Computed values

Crystal & Space group & Functional & Result & experiment \\
\hline
CsCaI3 & Cmcm & r2SCAN+rVV10 & hole mass in the heaviest direction 4.35 mₑ; holes' distance to the next band at their edge 0.16 eV; electrons' least distance to the next band, among the states near their edge 0.12 eV; holes' least distance to the next band, among the states near their edge 0.07 eV; distance from the electrons' edge to the other spin's 0.00 eV; distance from the holes' edge to the other spin's 0.00 eV & - \\
Li2ZnS2 & P-4m2 & r2SCAN+rVV10 & hole mass in the heaviest direction 1.00 mₑ; holes' distance to the next band at their edge 0.00 eV; electrons' least distance to the next band, among the states near their edge 0.12 eV; holes' least distance to the next band, among the states near their edge 0.00 eV & - \\
Li$_3$MnCuAs$_2$ & Pnma & r²SCAN & hole mass in the heaviest direction 18.43 mₑ; holes' distance to the next band at their edge 0.03 eV; electrons' least distance to the next band, among the states near their edge 0.00 eV; holes' least distance to the next band, among the states near their edge 0.00 eV; distance from the electrons' edge to the other spin's 0.00 eV; distance from the holes' edge to the other spin's 0.00 eV & - \\
double perovskite Cs$_2$AgAsBr$_6$ & - & r2SCAN+rVV10 & hole mass in the heaviest direction 0.37 mₑ; holes' distance to the next band at their edge 0.87 eV; electrons' least distance to the next band, among the states near their edge 2.30 eV; holes' least distance to the next band, among the states near their edge 0.77 eV; greatest mass of either carrier in any direction 0.37 mₑ; greater of the two carriers' density-of-states masses 1.02 mₑ & - \\
kyawthuite (BiSbO4) & C2/c & r²SCAN & hole mass in the heaviest direction 9.98 mₑ; holes' distance to the next band at their edge 0.26 eV; electrons' least distance to the next band, among the states near their edge 0.74 eV; holes' least distance to the next band, among the states near their edge 0.10 eV; distance from the electrons' edge to the other spin's 0.00 eV; distance from the holes' edge to the other spin's 0.00 eV & - \\
Li$_4$AgCl$_5$ & C2/m & r2SCAN+rVV10 & hole mass in the heaviest direction 12.15 mₑ; holes' distance to the next band at their edge 0.29 eV; electrons' least distance to the next band, among the states near their edge 2.28 eV; holes' least distance to the next band, among the states near their edge 0.07 eV; distance from the electrons' edge to the other spin's 0.00 eV; distance from the holes' edge to the other spin's 0.00 eV & - \\
ZrI$_2$ & R3m & r²SCAN & hole mass in the heaviest direction 38.34 mₑ; holes' distance to the next band at their edge 3.00 eV; electrons' least distance to the next band, among the states near their edge 0.78 eV; holes' least distance to the next band, among the states near their edge 3.00 eV; mean mass of the heavier carrier in r2SCAN 0.62 mₑ; contrast between the electrons' and the holes' directions in r2SCAN 12.1 & - \\
TlZnGaSe4 & I-4 & r²SCAN & hole mass in the heaviest direction 0.73 mₑ; holes' distance to the next band at their edge 0.00 eV; electrons' least distance to the next band, among the states near their edge 1.69 eV; holes' least distance to the next band, among the states near their edge 0.00 eV & - \\
2H-MoSe2 & P63/mmc & r²SCAN & hole mass in the heaviest direction 1.06 mₑ; holes' distance to the next band at their edge 0.82 eV; electrons' least distance to the next band, among the states near their edge 0.00 eV; holes' least distance to the next band, among the states near their edge 0.30 eV; mean mass of the heavier carrier 1.05 mₑ & MoSe2 (P63/mmc): hole mass = 0.6 m_e (monolayer, 80 K, micro-ARPES) \\
TlI$_3$ & Pnma & r2SCAN+rVV10 & hole mass in the heaviest direction 2.57 mₑ; holes' distance to the next band at their edge 0.02 eV; electrons' least distance to the next band, among the states near their edge 0.00 eV; holes' least distance to the next band, among the states near their edge 0.00 eV & - \\
Sr$_2$GeSe$_4$ & Ama2 & r2SCAN+rVV10 & hole mass in the heaviest direction 2.56 mₑ; holes' distance to the next band at their edge 0.12 eV; electrons' least distance to the next band, among the states near their edge 0.69 eV; holes' least distance to the next band, among the states near their edge 0.00 eV; greatest mass of either carrier in any direction 2.56 mₑ & - \\
GaTeCl & Pnnm & r²SCAN & hole mass in the heaviest direction 4.385 mₑ; holes' distance to the next band at their edge 0.11 eV; mean mass of the heavier carrier 0.49 mₑ; ratio of the heavier carrier's mean mass to the lighter one's 1.04 & - \\
CaMg$_4$SiSb$_2$ & R-3m & r²SCAN & hole mass in the heaviest direction 0.64 mₑ; density-of-states mass of the holes 0.68 mₑ; holes' distance to the next band at their edge 0.05 eV; holes' least distance to the next band, among the states near their edge 0.00 eV; complexity factor of the electrons 5.7 & - \\
Na$_2$CuP & Cmcm & r2SCAN+rVV10 & hole mass in the heaviest direction 1.50 mₑ; holes' distance to the next band at their edge 0.27 eV; electrons' least distance to the next band, among the states near their edge 0.10 eV; holes' least distance to the next band, among the states near their edge 0.06 eV; distance from the electrons' edge to the other spin's 0.00 eV; distance from the holes' edge to the other spin's 0.00 eV & - \\
TlCuS & P4/nmm & r2SCAN+rVV10 & hole mass in the heaviest direction 1.04 mₑ; holes' distance to the next band at their edge 0.63 eV; electrons' least distance to the next band, among the states near their edge 0.48 eV; holes' least distance to the next band, among the states near their edge 0.47 eV; mean mass of the heavier carrier 0.59 mₑ; contrast between the electrons' and the holes' directions 1.9 & - \\
LuSc(BO$_3$)$_2$ & P2/c & r²SCAN & hole mass in the heaviest direction 2.89 mₑ; holes' distance to the next band at their edge 0.34 eV; electrons' least distance to the next band, among the states near their edge 0.11 eV; holes' least distance to the next band, among the states near their edge 0.03 eV; distance from the electrons' edge to the other spin's 0.00 eV; distance from the holes' edge to the other spin's 0.00 eV & - \\